Calculated properties

When Ga3PAs2 (Imm2) is calculated with PBEsol+D3(BJ), the cell volume per atom is 22 Å³/atom.
When rhombohedral ordered PbS0.5Se0.5 (R-3m) (relaxed from the Cm phase) is calculated with DFT-PBE, the cell volume per atom is 28 Å³/atom.
We ran DFT (LDA) on PbGe (F-43m) (+0.8% uniaxial strain along [111]) and found that its cell volume per atom is 31 Å³/atom.
When rhombohedral ordered HgSe0.5Te0.5 (R3m) is calculated with PET-OMat-S (machine-learned potential), the cell volume per atom is 34 Å³/atom.
When monoclinic SnCu4SiO8 (P2/m) is calculated with SevenNet-0 (machine-learned potential), the cell volume per atom is 11 Å³/atom.
When Ge2N2O (Cmc21) (-1.5% uniaxial strain along [001]) is calculated with DFT-PBEsol, the cell volume per atom is 14 Å³/atom. In experiments on unstrained Ge2N2O (Cmc21), the volume is 13.68 Å³/atom (diffraction).
We ran DFT-PBEsol on Au5CuSn6 (P-3m1) (-0.8% biaxial strain in the (0001) plane) and found that its cell volume per atom is 22 Å³/atom.
When AuBe5-type Ni5Zr (F-43m) (under biaxial strain of +2.4% in the (111) plane) is calculated with EAM (force field), the cell volume per atom is 12 Å³/atom.